Computed values

HfSnO4 (C2/c) by DFT-PBEsol => volume per atom 11 Å3/atom
Hf2NbV5S12 (P1) by DFT (r2SCAN) => volume per atom 20 Å3/atom
Fe4HfSi3 (P4/mmm) by optB88-vdW => volume per atom 12 Å3/atom
In4GaP3Sb2 (Imm2) by PET-OMat-S (machine-learned potential) => volume per atom 29 Å3/atom
ordered CaSe₀.₅Te₀.₅ (R3m) by DFT (r2SCAN) => volume per atom 40 Å3/atom
RuPdSi₂ (Pmc2₁) by DFT (r2SCAN) => volume per atom 14 Å3/atom
YNi₄Sn (Cmmm) by DFT (r2SCAN) => volume per atom 15 Å3/atom
Pb₃Hg₅S₆Se₂ (P3m1) by r2SCAN+rVV10+SOC => volume per atom 29 Å3/atom
hcp indium by vdW-DF3-opt2 => volume per atom 27 Å3/atom; vs lab value: In (I4/mmm): volume 26.14 Å³/atom (diffraction)
BaScMg (Imma) by DFT-PBEsol => volume per atom 33 Å3/atom
Ag₂CdSnSTe₃ (Cm) by vdW-DF2 => volume per atom 35 Å3/atom
KBeSb (P6̄m2) by hybrid DFT (HSE06) => volume per atom 28 Å3/atom
Zn7Se2Te5 (R3m) by DFT-PBEsol => volume per atom 26 Å3/atom
Hf₄RhAg (P4/mmm) by r2SCAN+SOC => volume per atom 20 Å3/atom
Hg₃S₂Se (C2) by BEEF-vdW => volume per atom 29 Å3/atom
HfRuRhGa (F4̄3m), ε_biax = +1.5% in the (001) plane by SCAN => volume per atom 15 Å3/atom
Ni₂AgCuIn₂ (P3m1), ε_biax = -3% in the (112̄0) plane by hybrid DFT (HSE06) => volume per atom 15 Å3/atom
HfMoPt₄ (Pmmm) by hybrid DFT (HSE06) => volume per atom 16 Å3/atom
BeHgS₂ (R3m) by DFT (r2SCAN) => volume per atom 20 Å3/atom
ZrSn₂Se₄Te₂ (P3m1), ε_biax = +0.75% in the (0001) plane by DFT (LDA) => volume per atom 26 Å3/atom
BaCaNb₂B₈ (Immm) by hybrid DFT (HSE06) => volume per atom 11 Å3/atom
Au₂ZnSiSe₄ (I4̄) by DFT-PBEsol => volume per atom 23 Å3/atom
PNO₂F₆ (C2/m) by HSE06+D3(BJ) => volume per atom 12 Å3/atom
La₂InCd (P4/mmm) by hybrid DFT (HSE06) => volume per atom 31 Å3/atom